Lu₄CuTe₈ (lutetium copper telluride) (Pm) | r²SCAN+rVV10 | total magnetic moment per atom 0.0 μ_B/atom
CaLu₂S₄ (calcium lutetium sulfide) (C2/m) | DFT-r2SCAN | average volume per atom 25 A^3/atom [experiment: CaLu2S4 (Pnma): volume 22.62 Å³/atom (diffraction)]
BiSeCl (Pnma) | r²SCAN+rVV10 | computed band gap 1.6 eV
Ag₃O (silver oxide) (P-3m1) | DFT-r2SCAN (remark: the magnetic order is undecided) | total magnetic moment per atom 0.1 μ_B/atom
BaSnH (P21/m) | DFT-r2SCAN | E_f -0.7 eV per atom
L12 SnPt₃ (Pm-3m) | DFT (LDA) | E_f -0.4 eV per atom [experiment: formation enthalpy -200 kJ/mol (give or take 0.022, at 298 K, by direct calorimetry)]
NaLi₂InP₂ (sodium lithium indium phosphide) (I-42d) | r²SCAN+rVV10 | average volume per atom 20 A^3/atom
Rb3Tl5 (P2/c) | a learned potential, which relaxed it where DFT didn't | volume of the structure optimised with an ML potential alone 42.50 A^3/atom | ΔE_f (MLIP-only relaxation) -0.087 eV per atom | energy above hull after MLIP-only relaxation 56 meV/atom